Compound  Symmetry  Case  Method  Remark  Calculated band gap [eV]  experiment
SrAg2Ga3  P6/mmm  -  rMGGAC  -  0.0  -
LaFeNb₂O₇Cl  P4/mmm  -  PBEsol  -  0.0  -
CoNiGeSi3  R3m  -  HSE06  -  0.0  -
Fe₄Co₄N  I4/mmm  +3.6% shear, axes [110] and [001]  r²SCAN  -  0.0  -
LiIrSn2O6  R3  -  HSE06  -  1.7  -
MgNi₂O₃  Immm  -  HSE06  not the ground state  3.5  -
In₂AlAs₃  Imm2  -  LDA  -  0.3  -
AgCuIn₂S₄  I-42m  -  HSE06  -  1.2  -
BeZn₃TeS₃  R3m  ordering with Cm symmetry, 50% of pairs unlike  PBEsol  -  1.5  -
La₄HF₃Cl₈  Imm2  P = 0.5 GPa  HSE06+D3  -  5.5  -
CoPtAl₂  P1  -  HISS  -  0.0  -
Sn₂BiSbSe₅  Cmc2₁  -  HSE06  -  0.4  -
LuAg5  C2/m  -  HSE06  -  0.0  -
Co₂O₃  Ia-3  -  PBEsol+SOC  -  0.2  Co2O3 (phase not stated): band gap 1.8 eV (approximate value)
NbRuFeIn  F-43m  (001) in-plane biaxial strain of +3%, no out-of-plane cell relaxation  BEEF-vdW  -  0.0  -
Hf₂VSe₄Te₂  C2/m  P = 6 GPa  HSE06+D3(BJ)  -  0.0  -
Zr3FeSe6  R-3  -  r²SCAN  -  0.0  -
KAl₂TaO₆  R-3  -  HSE06  -  5.8  -
Mg₂AsP₇  P1  -1% [001] uniaxial strain  HSE06  -  1.1  -
In₄GaN₅  I-4  (001) plane strained biaxially by +2.4%  LDA  -  0.0  Ga0.2In0.8N (alloy, P63mc): band gap 0.98 eV (film, 10 K, photoluminescence)
PdIn₂Br₄Cl₂  I4/mmm  -  r²SCAN  -  0.0  -
PdGe₂  Cmce  +3% [001] uniaxial strain  HSE06  -  0.0  -
K₃NaCl₈F₄  I4/mmm  -  HSE06  -  4.0  -
Mg₄ZnTe₅  R3m  -  r²SCAN  -  2.1  -